First-principles data

When Se (P21/c) at ambient pressure is measured, the volume is 29.25 Å³/atom (150 K, diffraction). According to HSE06+D3(BJ), Se (C2/m) (at 4 GPa) has a volume of 21.8 Å3/atom.
At the r2SCAN level, Mg2GeSiP4 (I-4) (remark: doubtful) shows an average electron effective mass of 0.38 m_e.
According to LAK, Sn₂ZrSiO₆ (R3) (remark: doubtful: it includes the strain energy of another functional's geometry) has an E_form of -2.48 eV per atom.
According to r2SCAN, Rb₄H₄TeSSe₂ (Cm) has an average electron effective mass of 0.39 m_e.